Experimentally, BaN2 (C2/c) has a volume of 18.39 Å³/atom (295 K, diffraction). Calculations on BaN2 (space group I4/mmm) with PBE yield a volume of 19 Å³ per atom.
With PBEsol, we obtain for Cu2CdSnO4 (space group P-3m1) (under 16 GPa) a spin polarization near E_F of -26.75 % and a maximum local spin moment of 0.152 Bohr magnetons.
With PET-OMAD-S (machine-learned potential), we obtain for CdSiN2 (space group P3m1) (at the lattice parameters of ZnSiN2) a min. optical phonon freq. at Γ (imag. as negative) of 99.58 cm-1.
With PBE, we obtain for Al3As2Sb (space group P3m1) a calculated smallest direct gap of 0.422 eV.
Calculations on ordered NiPdGe0.5Si1.5 (space group Pm) (at the lattice parameters of Pt2Pd2GeSi3) with PBEsol yield an average nearest-neighbor distance of 2.394 angstrom and a mean Ni-site bond distance (CN = 10) of 2.629 angstrom.
Calculations on Si7C (space group P-43m) (-3% (001) biaxial strain) with Tersoff (force field) yield a volume of 16 Å³ per atom.
Calculations on Zr3Sc (space group Pm-3m) (applied [110]–[001] shear of +1.12%) with PBE yield a total DOS at the Fermi energy of 1.624 states/eV per atom, a strain energy per atom of 0.413 meV atom⁻¹ and a shear stress τ of 0.521 GPa.
With PBE, we obtain for HfSi3C4 (space group P3m1) a heat of formation of -0.2 eV/atom.
With LAK, we obtain for La2BiAl3O9 (space group Cmmm) (remark: doubtful: it includes the strain energy of another functional's geometry) a heat of formation of -3.2 eV/atom.
Calculations on ordered Hf0.75Zr0.25N (space group C2/m) (ε_[010] = +3%, uniaxial) with r²SCAN yield a calculated bandgap of 0.0 eV.
Calculations on InGa5N6 (space group P3m1) (+3% biaxial strain in the (0001) plane) with r²SCAN yield an ε_⊥ (normal to the (0001) plane) of -1.524 %.
With PET-OMat-S (machine-learned potential), we obtain for NaAs (space group P4/mmm) a Hill shear modulus of 28.30 GPa, a VRH Young's modulus of 70.42 GPa, an E − E(P212121) of 119.0 meV atom⁻¹, a polycrystalline Poisson's ratio ν (Hill average) of 0.244, a longitudinal sound speed in the polycrystalline material of 4.598 km s⁻¹ and an isotropic aggregate V_S of 2.674 km s⁻¹.
Calculations on Zn2SeS (space group P-4m2) (-1% biaxial strain in the (001) plane) with PBE (remark: without LO-TO splitting) yield an ω_max(Γ) of 293 cm-1.
With PBEsol, we obtain for wolframite-type ScNbO4 (space group P2/c) (-2% biaxial strain in the (001) plane) (remark: doubtful) a hole eff. mass (directional harmonic avg.) of 2.656 m_0.
With rev-vdW-DF2, we obtain for orthorhombic GeS (+3.6% (100) biaxial strain) a CBM effective mass of 0.31 m_0.
Calculations on α-NbPd3 with PBE yield a DOS within ~0.2 eV of E_F of 0.494 states/eV per atom and an avg. Fermi velocity v_F of 4.424 10⁵ m/s.
With revTPSS, we obtain for TaMoC2 (space group P-3m1) a DOS within ~0.2 eV of E_F of 0.556 states/eV per atom and an avg. Fermi velocity v_F of 3.952 10⁵ m/s.
With PBEsol, we obtain for ordered Sn0.2Si0.8C (space group Imm2) (+1% (001) biaxial strain) a volume of 11 Å³ per atom.
In the lab, unstrained SiC (3C, F-43m) shows an electronic permittivity of 6.52 (300 K) and a refractive index of 2.55. In the lab, unstrained SiC (6-layer polytype, P63mc) shows a size of the birefringence of 0.043 (at 589 nm, Thibault's sodium-light value). With LDA, we obtain for 3C-SiC (space group F-43m) (-2% biaxial strain in the (111) plane) an average ε_∞ of 6.892, an orientationally averaged refractive index in the long-wavelength limit of 2.625 and a birefringence (n_e − n_o) of 0.034.
With GFN1-xTB (tight binding), we obtain for WPtS4 (space group P-6m2) (+1% (0001) biaxial strain) a DOS within ~0.2 eV of E_F of 0.627 states/eV per atom, a strain energy per atom of 0.710 meV atom⁻¹ and a ⟨σ_∥⟩ (tension positive) of 0.922 GPa.
With PBE+D3(BJ), we obtain for Al2SeS (space group P-6m2) (+1.6% biaxial strain in the (0001) plane) a static relative permittivity of 8.
With PBEsol, we obtain for TaNb2VO10 (space group Pm) a volume of 13 Å³ per atom.
Calculations on K2SbNbO6 (space group P4/mmm) (at 20 GPa) with PBEsol yield an a-axis length of 3.867 angstrom, a length of lattice vector c of 7.703 angstrom, a D_calc of 5.607 g/cm3, an average nearest-neighbor distance of 2.088 angstrom, a minimum distance from O to its nearest neighbors of 1.925 angstrom and a longest O–X distance (X = first-shell neighbor) of 1.933 angstrom.
Calculations on NaCuSe (space group P4/nmm) with PET-OMat-S (machine-learned potential) yield a K_0 of 41 GPa.